formula  symmetry  experiment  method  result
FrVTe2  C2/c  -  HSE  computed E_g (direct) 0.80 eV; computed band gap including spin-orbit coupling 0.62 eV
Hf2ZrS6  C2/m  -  GW (G0W0 from r2SCAN)  computed E_g (direct) 2.14 eV; spectral weight of the quasiparticle peak at the VBM 0.76; Z factor at the conduction band edge 0.77; computed band gap including spin-orbit coupling 2.01 eV; computed smallest same-k valence-to-conduction gap with SOC 2.13 eV
C9H9NO3  P-1, triclinic  -  HSE  computed E_g (direct) 2.53 eV; computed band gap including spin-orbit coupling 2.50 eV
AgPS2  R-3, rhombohedral  -  HSE  computed E_g (direct) 2.82 eV; computed band gap including spin-orbit coupling 2.70 eV
CrAsO4  I4_1md, tetragonal  -  r2SCAN+U  computed E_g (direct) 1.18 eV
C8H22I6N2Pb  P2_1/c, monoclinic  -  HSE  computed E_g (direct) 2.80 eV; computed band gap including spin-orbit coupling 2.04 eV; computed smallest same-k valence-to-conduction gap with SOC 2.04 eV
BaLu6Ge7O24  P21/m  -  HSE  computed E_g (direct) 5.54 eV; computed band gap including spin-orbit coupling 5.44 eV
Na2ZnGeS4  I-4, tetragonal  -  HSE  computed E_g (direct) 3.65 eV; computed band gap including spin-orbit coupling 3.65 eV
BaFe2Se3  Pmc2_1, orthorhombic  BaFe2Se3 (Pnma): band gap = 0.25 eV (single crystal, 300 K, optical conductivity onset from reflectivity)  HSE  computed E_g (direct) 2.02 eV
SrThP2  R-3m, rhombohedral  -  HSE  computed E_g (direct) 1.20 eV; computed band gap including spin-orbit coupling 0.82 eV; computed smallest same-k valence-to-conduction gap with SOC 1.09 eV
CaMn4O8  P-1  -  HSE  computed E_g (direct) 2.46 eV
Sr3O2(AsO4)  Cmc2_1, orthorhombic  -  HSE  computed E_g (direct) 2.34 eV
K3Sc2NpS6  C2/m, monoclinic  -  HSE  computed E_g (direct) 1.86 eV
C10H20I2Si2  P-1, triclinic  -  HSE  computed E_g (direct) 3.42 eV; computed band gap including spin-orbit coupling 3.36 eV; computed smallest same-k valence-to-conduction gap with SOC 3.36 eV
Am6WO12  R-3  -  r²SCAN  computed E_g (direct) 0.09 eV; computed band gap including spin-orbit coupling 0.05 eV
RbKAg2Po2  P-3m1  -  HSE  computed E_g (direct) 0.45 eV; computed band gap including spin-orbit coupling 0.00 eV
Cs2LiCeCl6  Fm-3m  -  HSE  computed E_g (direct) 4.83 eV
SnB4S7  Pmn2_1, orthorhombic  -  HSE  computed E_g (direct) 3.16 eV; computed band gap including spin-orbit coupling 2.96 eV; computed smallest same-k valence-to-conduction gap with SOC 3.14 eV
KLiCeSe3  P2_1/m, monoclinic  -  HSE  computed E_g (direct) 1.99 eV; computed band gap including spin-orbit coupling 1.73 eV
CaGa2SiO6  C2/c  -  HSE  computed E_g (direct) 5.13 eV; computed band gap including spin-orbit coupling 4.95 eV
CsAgBeCl4  P2_1/m, monoclinic  -  r2SCAN+rVV10  computed E_g (direct) 4.10 eV
Li2NbCl6  Pnnm, orthorhombic  -  HSE  computed E_g (direct) 1.73 eV
ReS2O9Cl  P-1  -  HSE  computed E_g (direct) 4.03 eV; computed band gap including spin-orbit coupling 3.95 eV; computed smallest same-k valence-to-conduction gap with SOC 3.96 eV
TlP2IO8  C2/m  -  r²SCAN  computed E_g (direct) 2.93 eV; computed band gap including spin-orbit coupling 2.59 eV
NaSeH  R3m, rhombohedral  -  HSE  computed E_g (direct) 3.54 eV; computed band gap including spin-orbit coupling 3.41 eV; computed smallest same-k valence-to-conduction gap with SOC 3.41 eV
RbCaPS4  P2_1/m, monoclinic  -  HSE  computed E_g (direct) 3.85 eV; computed band gap including spin-orbit coupling 3.77 eV
ordered CaSn0.5Ge0.5Te2  P2/m, monoclinic  -  HSE  computed E_g (direct) 1.57 eV; computed band gap including spin-orbit coupling 1.43 eV; computed smallest same-k valence-to-conduction gap with SOC 1.43 eV
KTaCl6  C2/c, monoclinic  -  HSE  computed E_g (direct) 3.89 eV; computed band gap including spin-orbit coupling 3.79 eV; computed smallest same-k valence-to-conduction gap with SOC 3.83 eV
FeGa2S4  I-4, tetragonal  -  r²SCAN  computed E_g (direct) 0.71 eV
SrYScTe4  P2/m  -  HSE  computed E_g (direct) 1.02 eV; computed band gap including spin-orbit coupling 0.73 eV; computed smallest same-k valence-to-conduction gap with SOC 0.73 eV
KTlWS4  P2_1/m, monoclinic  -  HSE  computed E_g (direct) 2.86 eV; computed band gap including spin-orbit coupling 2.60 eV; computed smallest same-k valence-to-conduction gap with SOC 2.81 eV
VSb3(PO4)6  P1, triclinic  -  r2SCAN+U  computed E_g (direct) 1.48 eV; computed band gap including spin-orbit coupling 1.48 eV